DFT results

| crystal | symmetry | case | method | remark | result | observed |
|---|---|---|---|---|---|---|
| vanadium nitride | P63mc | - | SCAN | - | density of states at the Fermi level 0.436 states/eV per atom; mean Fermi velocity 2.334 10⁵ m/s | - |
| Ru4CSi3 | R3 | - | r²SCAN | - | volume 12.6 Å³/atom | - |
| In2Sc2YN5 | Imm2 | +1% biaxial strain parallel to (001) | LDA | - | volume 12.2 Å³/atom | - |
| ZnMgO2 | R-3m | +1.5% axial strain in the [0001] direction | rigid-ion Morse (force field) | - | energy relative to the unstrained cell 1.840 meV/atom; uniaxial stress, positive in tension 4.269 GPa | - |
| LaScSi2O7 | C2 | -1% biaxial strain in the (001) plane | PET-MAD-S 1.6 (machine-learned potential) | - | volume 12.6 Å³/atom | - |
| Pt3Co5Si8 | Cm | - | GGA-PBE | - | computed band gap 0.00 eV | - |
| MnAg2GeO4 | Pc | - | PBE+U | - | volume 14.9 Å³/atom | - |
| SnGaFe6 | P4/mmm | - | LDA | - | magnetic moment 1.71 μB/atom | - |
| Sn2Au3Ni3 | R-3m | +0.75% biaxial strain parallel to (11-20) | r²SCAN | - | density of states within about 0.2 eV of the Fermi level 0.439 states/eV per atom; energy relative to the unstrained cell 0.315 meV/atom; mean in-plane stress, positive in tension 0.423 GPa | - |
| InScLa2O6 | P4/mmm | - | GGA-PBE | doubtful: it includes the strain energy of another functional's geometry | formation energy -2.70 eV/atom | - |
| AlGa3O6 | Cm | +1.6% axial strain in the [010] direction | PBEsol+D3 | - | computed smallest direct gap 2.264 eV | Al0.5Ga1.5O3 (alloy, monoclinic beta, C2/m): band gap 5.15 eV (film, XPS energy loss onset) |
| SrRuO3 | I4/mcm | +1.2% uniaxial strain along [110] | MACE-MPA-0 (machine-learned potential) | - | energy relative to the unstrained cell 0.832 meV/atom; uniaxial stress, positive in tension 1.747 GPa | - |
| PbSn3Ge4Si4 | Cm | -0.5% axial strain in the [010] direction | vdW-DF-C09 | - | density of states within about 0.4 eV of the Fermi level 0.059 states/eV per atom | - |
| V3MoNi8 | C2/m | - | MACE-MPA-0 (machine-learned potential) | - | lowest optical phonon at the zone centre (negative if imaginary) 96.42 cm⁻¹ | - |
| ScYLa2O6 | P3m1 | - | GGA-PBEsol | - | electron effective mass 1.27 m_e | - |
| HAlO2 | Pa-3 | +2.4% uniaxial strain along [001], other dimensions held | SevenNet-l3i5 (machine-learned potential) | - | energy relative to the unstrained cell 4.771 meV/atom; uniaxial stress, positive in tension 8.868 GPa | - |